With HSE06, we obtain for Ba2HfZrO6 (space group Fm-3m) an atomic volume of 14.7 Å³/atom.
Calculations on BaSrHfSnO6 (space group F-43m) with r2SCAN yield an atomic volume of 14.0 Å³/atom.
With r2SCAN+rVV10, we obtain for PtTe8 (space group C2/m) an atomic volume of 31.1 Å³/atom.
Calculations on BeLiSb (space group P6_3mc) with r2SCAN yield an atomic volume of 16.9 Å³/atom. As measured, it has a volume of 16.78 Å³/atom (diffraction).
With r2SCAN+rVV10, we obtain for barium telluride (BaTe) (space group P-3m1) an atomic volume of 43.1 Å³/atom. Experiment gives BaTe (Fm-3m) a volume of 42.62 Å³/atom (diffraction).
With r2SCAN, we obtain for Zr5Ge3Te (space group Aea2) an atomic volume of 20.5 Å³/atom.
Calculations on Sn4Cu4YCa2K2 (space group R-3m) with r2SCAN+rVV10 yield an atomic volume of 27.9 Å³/atom.
With HSEsol, we obtain for MgBa3GeAs4 (space group C2) an atomic volume of 30.1 Å³/atom.
Calculations on Co2TmSi2 (space group I4/mmm) with r2SCAN yield an atomic volume of 14.1 Å³/atom.
With r2SCAN, we obtain for Co11Sc3B4 (space group P6/mmm) an atomic volume of 11.1 Å³/atom.
With r2SCAN+D4, we obtain for YLu2C (space group P-3m1) an atomic volume of 23.5 Å³/atom.
With r2SCAN, we obtain for chalcopyrite CuBSe2 an atomic volume of 16.9 Å³/atom.
Calculations on Hg3Cd2Be5Te10 (space group I-42d) with r2SCAN+rVV10 yield an atomic volume of 27.7 Å³/atom.
With r2SCAN, we obtain for Ba16O17 (space group I4/mmm) an atomic volume of 21.0 Å³/atom.
With r2SCAN+rVV10, we obtain for In10MgSe8S8 (space group R-3m) an atomic volume of 24.5 Å³/atom.
Calculations on Al4HfC4 (space group P-3m1) with r2SCAN yield an atomic volume of 11.7 Å³/atom.
Calculations on Au2WTa2 (space group I4/mmm) with optB86b-vdW yield an atomic volume of 17.0 Å³/atom.
With r2SCAN, we obtain for Ta3Ti4Al3Ca10Si10O50 (space group P-1) an atomic volume of 11.5 Å³/atom.
With r2SCAN, we obtain for PdAl (space group Pnma) an atomic volume of 14.3 Å³/atom.
Calculations on Ir6LaGeAs3 (space group P-6m2) with r2SCAN yield an atomic volume of 16.1 Å³/atom.
With r2SCAN, we obtain for AlInCd4Mg12Tl2Se18 (space group P1) an atomic volume of 27.3 Å³/atom.
With r2SCAN+U, we obtain for Zn11Mn6Fe6O32 (space group C2/m) an atomic volume of 10.6 Å³/atom.
Calculations on Al7GaMn3CaTe16 (space group P1) with HSE06 yield an atomic volume of 33.0 Å³/atom.
Calculations on PbPd5RhMg5 (space group Cmmm) with r2SCAN yield an atomic volume of 16.2 Å³/atom.